First-principles data

When Be2Ta (P6/mmm) is calculated with r²SCAN, the V/N is 11.3 Å^3/atom.
When Hf3Bi2Lu2S12 (C2/m) is calculated with HSE, the theoretical lowest direct bandgap is 2.14 eV.
When IF7 (iodine heptafluoride) (Aea2) is calculated with the RPA on formation and cohesion (on PBEsol's orbitals), the energy of formation from the elements within the RPA is -1.19 eV/atom and the RPA cohesive energy is 1.84 eV/atom.
When SO3Cl2 (P21) is calculated with rev-vdW-DF2, the E_form is -0.67 eV/atom.
When C15 Ni2Y is calculated with r²SCAN, the V/N is 15.1 Å^3/atom. In the lab, Ni2Y (Fd-3m) shows a volume of 15.43 Å³/atom (diffraction).
When Co4F15 (P2/m) is calculated with r2SCAN+U, the V/N is 16.4 Å^3/atom.
We ran HSE06, on the structure from r2SCAN on PdAgKF6 (F-43m) and found that its ε∞ (HSE06) is 2.58.
When AuTlO (Cmmm) is calculated with rev-vdW-DF2, the energy cost of exfoliation per unit area (ΔE_exf) is 14.6 meV/Å².
We ran GGA-PBE on NiCr2Te4 (C2/m) and found that its V/N is 22.7 Å^3/atom.
When Al6Mg19O28 (R-3m) is calculated with r2SCANh, the V/N is 9.2 Å^3/atom.
When Cu8Rb3S6 (C2/m) is calculated with GGA-PBE, the calculated density is 4.71 g/cc, the energy relative to competing phases is 53 meV atom⁻¹, the cohesive energy per atom is 3.37 eV/atom and the DOS(EF) is 0.361 per eV per atom.
We ran GGA-PBE on Li8AlAs (R-3m) and found that its magnetic moment per atom is 0.00 μB per atom.
When RuLaSi3 (I4mm) is calculated with r²SCAN, the calculated density is 5.94 g/cc, the energy relative to competing phases is 4 meV atom⁻¹, the cohesive energy per atom is 5.58 eV/atom and the DOS(EF) is 0.37 per eV per atom.
When MnZnTe2 (P-4m2) is calculated with r²SCAN, the magnetic moment per atom is 0.00 μB per atom.
When ScHSe (P-6m2) is calculated with derived from diffusion Monte Carlo on cohesion (with LDA's fixed nodes, against r2SCAN+rVV10), the DMC lowering of the cohesive energy is 0.21 eV/atom.
We ran r2SCAN+U on V3ZnLi2O8 (R3) and found that its theoretical lowest direct bandgap is 1.32 eV.